Compound  Symmetry  Case  Method  Remark  Result  experiment
HfTa2W8  C2/m, monoclinic  +1.5% uniaxial strain along [001]  r²SCAN+rVV10+SOC  -  calculated energy band gap 0.00 eV  -
zinc-blende BeSe  -  -3% biaxial strain in the (111) plane, other dimensions held  TASK  -  effective mass of electrons 0.32 m0  -
CoNiAgAl3  I4/mmm, tetragonal  I4/mmm order with 100% unlike pairs  SCAN  -  density of states within about 0.4 eV of the Fermi energy 0.499 states/eV per atom  -
Sc3Au2Zn2In2  Cm, monoclinic  on the lattice of Sc3Au2Al2Zn2  GGA-PBEsol  -  B0 130 GPa  -
Rb2LiAsF6  Fm-3m, cubic  -1.2% uniaxial strain along [001]  GGA-PBEsol  doubtful  effective mass of electrons 1.40 m0  -
Cs2RuCl2Br4  I4/mmm, tetragonal  -  v2-sregTM  -  highest spin moment of any atom 1.495 Bohr magnetons  -
PbB2SnO6  R-3  -  MACE-MPA-0 (machine-learned potential)  -  B0 109 GPa  -
TiMo2Co  Imm2, orthorhombic  spins up-down-up-down  r²SCAN  -  magnetic moment per atom 0.00 Bohr magnetons per atom  -
Ba3Ge4  Immm, orthorhombic  at 4.5 GPa  GGA-PBEsol  -  calculated energy band gap 0.00 eV  -
Cu2SnBi  P-3m1, trigonal  P-3m1 order with 50% unlike pairs  GGA-PBEsol  -  density of states within about 0.4 eV of the Fermi energy 0.379 states/eV per atom  -
Sn2H6Cl5SeTa  Cmc21  -  PET-MAD-S 1.6+D3(BJ) (machine-learned potential)  -  formation energy from the elements -0.55 eV per atom  -
TiNbN2  P4/mmm, tetragonal  +1.6% biaxial strain in the (001) plane, other dimensions held  HSE  -  density of states within about 0.2 eV of the Fermi energy 0.344 states/eV per atom; ⟨vF⟩ 10.57 10⁵ m/s; average in-plane stress (tensile positive) 12.41 GPa  -
ThSnTe3  P2_1/m, monoclinic  -  r²SCAN  -  formation energy from the elements -0.96 eV per atom  -
Sr2AlNbO6  Fm-3m, cubic  -1.5% biaxial strain in the (001) plane  HSE  -  effective mass of electrons 0.84 m0  -
Ca2AgPt3  R-3m, rhombohedral  -  MACE-MPA-0 (machine-learned potential)  -  C44 33.79 GPa; VRH Poisson's ratio 0.310; vL (polycrystal) 3.787 km/s; vt (polycrystal) 1.988 km/s; Debye temperature derived from elastic moduli 245.1 K  -
Ba2BiSbO6  R-3  -1% biaxial strain in the (0001) plane  r²SCAN  -  V/N 15.6 Å³/atom  unstrained Ba2BiSbO6 (R-3): volume = 15.66 Å³/atom (diffraction)
ordered Ba0.5Sr0.5O  P-6m2, hexagonal  +2% uniaxial strain along [11-20]  HSE06@PBE  -  calculated energy band gap 4.28 eV  -
FePdS2  P-6m2, hexagonal  on the lattice of VPdS2  r²SCAN+rVV10  -  calculated energy band gap 0.00 eV  -
Ga3B2SbN3As3  P31m, trigonal  -  GGA-PBEsol  -  V/N 14.7 Å³/atom  -
IrNi11  P-62m, hexagonal  -  PBEsol+DMFT  -  calculated energy band gap 0.00 eV  -
NaN3  C2/m  -  PET-OMat-S (machine-learned potential)  -  V/N 15.1 Å³/atom  -
Pd2AuAl  P4/mmm, tetragonal  -  SOGGA  -  Debye temperature derived from elastic moduli 294.2 K  -
Sb2S2Te  I4/mmm, tetragonal  -  HSE  -  calculated energy band gap 0.00 eV  -
CuFe3Ni3  R3m  -  SevenNet-0 (machine-learned potential)  -  formation energy from the elements 0.04 eV per atom  -
KLiCrO4  I-4  -  GGA-PBEsol  doubtful  directionally averaged hole effective mass (harmonic mean) 5.556 m0  -
Sc5AlGaN7  R3m  -1.5% biaxial strain in the (0001) plane, other dimensions held  HSE  -  calculated energy band gap 1.17 eV  -
Sr6ZnAl  Cmmm, orthorhombic  -  HSEsol  -  density of states within about 0.2 eV of the Fermi energy 0.558 states/eV per atom  -
RuB2-type OsB2  -  -  r²SCAN  -  D_calc 12.75 g/cm^3; ⟨dNN⟩ 1.940 Å; length of lattice vector a 2.883 Å; length of lattice vector b 4.694 Å; lattice parameter c 4.079 Å; mean bond length between the Os site and its 8 nearest neighbours 2.217 Å  density = 12.83 g/cm³ (orthorhombic, theoretical density), a = 4.685, b = 2.873, c = 4.077 Å (orthorhombic, powder XRD, on the paper's own axes)
Fe4Ir2GaGe  P-4m2, tetragonal  -  vdW-DF-cx  -  density of states within about 0.2 eV of the Fermi energy 0.558 states/eV per atom; spin polarization near EF -27.28 %; highest spin moment of any atom 2.766 Bohr magnetons  -
ordered LiCNSe0.5S0.5  P1, triclinic  P1 order with 67% unlike pairs  EV93  -  average high-frequency dielectric constant 2.484; zero-frequency electronic refractive index (directional average) 1.576  -
HfTi2PdNi3P4  Pm, monoclinic  -  MACE-MPA-0 (machine-learned potential)  -  min. optical phonon freq. at Γ (imag. as negative) 97.16 cm^-1  -
LaPt3  Pm-3m, cubic  -  r²SCAN  -  length of lattice vector a 4.215 Å; D_calc 16.06 g/cm^3; ⟨dNN⟩ 2.980 Å  a = 4.074 Å (diffraction)